Computed values

PET-OMat-S (machine-learned potential) run on silver aluminum selenide (AgAlSe2) in P3m1, -1.5% biaxial strain parallel to (0001), zero out-of-plane strain finished: energy relative to the unstrained cell = 4.286 meV/atom, mean in-plane stress, positive in tension = -2.153 GPa
r2SCAN meta-GGA run on TeSeO6 in R-3, [0001] axis strained uniaxially by -1.2% finished: theoretical smallest direct gap = 1.734 eV
WC run on Rb2As2Cl3F5 in P1 (remark: doubtful) finished: hole mass (harmonic mean over directions) = 6.041 m_e
HSE06 hybrid DFT run on Ni5PdCu2 in I4/mmm (remark: doubtful) finished: volume = 12.2 Å³/atom
HSE06 hybrid DFT run on GeSiN2O in Cm, +0.5% biaxial strain in the (001) plane finished: theoretical band gap = 5.36 eV
DFT-LDA run on Fe7ZnN2 in I4/mmm (remark: doubtful: it includes the strain energy of another functional's geometry) finished: formation energy = -0.12 eV/atom
r2SCAN meta-GGA run on Sc2GaBP4 in Pm finished: density = 3.520 g/cm³, mean distance to the nearest neighbour = 2.214 Å, lattice constant a = 4.133 Å, lattice constant b = 3.704 Å, lattice constant c = 9.070 Å, β of the conventional cell = 90.05 °
GGA-PBEsol run on Al2BiLaO6 in Imm2 finished: volume = 10.8 Å³/atom
PET-OMat-S (machine-learned potential) run on GaMg2AgSe4 in I-42m finished: lowest optical phonon at the zone centre (negative if imaginary) = 44.41 cm⁻¹, mean lattice thermal conductivity at 300 K = 2.322 W/(m K), lattice thermal conductivity across the c axis at 300 K = 2.336 W/(m K), lattice thermal conductivity along the c axis at 300 K = 2.296 W/(m K), mean lattice thermal conductivity at 300 K with a single isotope of each element = 2.357 W/(m K)
GGA-PBEsol run on WV4Hf in F-43m finished: bulk modulus = 203 GPa
GGA-PBEsol run on Cs2Pd3Se4 in Fmmm (remark: without LO-TO splitting) finished: highest zone-center phonon = 254 cm-1
r2SCAN meta-GGA run on GaMnGe in P4/nmm, [100] axis strained uniaxially by -0.8% finished: lowest optical phonon at the zone centre (negative if imaginary) = 91.07 cm⁻¹
DFT-LDA run on ZrKF5 in Immm, -1% (001) biaxial strain finished: energy relative to the unstrained cell = 1.701 meV/atom, mean in-plane stress, positive in tension = -1.546 GPa
SevenNet-l3i5 (machine-learned potential) run on Au2Pd in C2/m finished: volume = 17.2 Å³/atom
GGA-PBEsol run on HfZrInN in P-3m1 finished: resistivity at 300 K = 29.7 μΩ cm
r2SCAN meta-GGA run on CsHBrI in Pm finished: lowest optical phonon at the zone centre (negative if imaginary) = 27.01 cm⁻¹, mean electronic relative permittivity = 2.646, long-wavelength refractive index (mean over directions) = 1.627
GGA-PBEsol run on CuAl2-type Ta2Ni in I4/mcm, +2% biaxial strain in the (100) plane finished: density of states within about 0.2 eV of the Fermi level = 0.973 states/eV per atom, energy relative to the unstrained cell = 12.34 meV/atom, mean in-plane stress, positive in tension = 6.397 GPa
GGA-PBEsol run on LiAg3TiSe3S in R3m finished: electron effective mass = 1.56 m_e
vdW-DF3-opt1 run on platinum (Pt) in I4/mmm finished: resistivity times mean free path, ρλ (in the basal plane) = 4.074 10⁻¹⁶ Ω m², resistivity times mean free path, ρλ (along c) = 3.409 10⁻¹⁶ Ω m², energy relative to the fcc structure = 7.42 meV/atom
PET-MAD-S 1.6 (machine-learned potential) run on PtIrScAl in F-43m (remark: without LO-TO splitting) finished: highest zone-center phonon = 295 cm-1
HSE06 hybrid DFT run on Mg2AgAlSe4 in I-42m, +2.4% biaxial strain in the (001) plane, other dimensions held finished: theoretical band gap = 2.64 eV
r2SCAN+D3(BJ) run on Cd6S5Se in P31m finished: theoretical smallest direct gap = 1.560 eV
PET-OMat-S (machine-learned potential) run on SrPdSn2Si in I4mm finished: bulk modulus = 62 GPa
SevenNet-0 (machine-learned potential) run on CdRbK3As2 in R3m finished: bulk modulus = 12 GPa
r2SCAN+rVV10 run on Sn2Pb2SeSTe2 in Pm finished: formation energy = -0.48 eV/atom
GGA-PBEsol run on Lu2N in R-3m finished: lowest optical phonon at the zone centre (negative if imaginary) = 107.2 cm⁻¹, resistivity from phonons at 300 K (in the basal plane) = 20.34 μΩ cm, resistivity from phonons at 300 K (along c) = 63.94 μΩ cm, electron-phonon coupling constant λ = 0.349, electrons' mean free path at 300 K = 5.635 nm
vdW-DF3-opt1 run on 1T-TiS2 in P-3m1, -1% uniaxial strain along [11-20] finished: volume = 18.3 Å³/atom [observed: unstrained TiS2 (P-3m1): volume = 18.96 Å³/atom (diffraction)]
r2SCAN meta-GGA run on LaIrIn2 in Cmcm finished: formation energy = -0.70 eV/atom
EAM (force field) run on CuAgAu in I4mm (remark: without LO-TO splitting) finished: highest zone-center phonon = 183 cm-1
r2SCAN meta-GGA run on MoTiTa2P4 in Pmm2 (remark: doubtful) finished: electron-phonon coupling constant λ = 0.115, electrons' mean free path at 300 K = 17.32 nm
PET-OMat-S (machine-learned potential) run on zinc molybdate (ZnMoO4) in C2/c finished: volume = 12.1 Å³/atom [observed: ZnMoO4 (P-1): volume = 14.27 Å³/atom (diffraction)]
GGA-PBEsol run on AlScN2 in R3m, 16 GPa (remark: doubtful) finished: hole mass (harmonic mean over directions) = 2.175 m_e